Computed values

r2SCANh predicts that La2 Na1 O6 Ta1 [R3] has an energy of formation of -3.34 eV per atom. r2SCAN predicts that Ba1 F2 O5 Ru2 [C2] has an energy of formation of -1.81 eV per atom. PBE gives Cu1 K1 O2 [Cmcm] an energy of formation of -0.96 eV per atom. r2SCAN predicts that filled skutterudite LaRu$_4$Sb$_{12}$ has an energy of formation of -0.41 eV per atom. In experiments on MoC (P-6m2), the formation enthalpy is -8.4 kJ/mol (simple hexagonal, 298 K). r2SCAN predicts that gamma-MoC [P$\bar{6}$m2] has an energy of formation of -0.16 eV per atom. Experiment gives LiMnO2 (I41/amd) a formation enthalpy of -836.3 kJ/mol. r2SCAN+U gives tetragonal LiMnO$_2$ an energy of formation of -2.16 eV per atom. r2SCAN+rVV10 gives O6 Pb2 W1 Zn1 [Cm] an energy of formation of -1.84 eV per atom. r2SCAN gives Cr2 Se6 V3 [R3] an energy of formation of -0.95 eV per atom. r2SCAN gives Er1 Os2 Si2 [I4/mmm] an energy of formation of -0.78 eV per atom. r2SCAN gives Fe3 Li4 S7 Zn2 [C2] an energy of formation of -0.92 eV per atom. r2SCAN predicts that As1 Lu1 Ni1 [P6$_3$/mmc] (no spin) has an energy of formation of -1.08 eV per atom. r2SCAN gives K1 Mo3 Te3 [P6$_3$/m] an energy of formation of -0.59 eV per atom.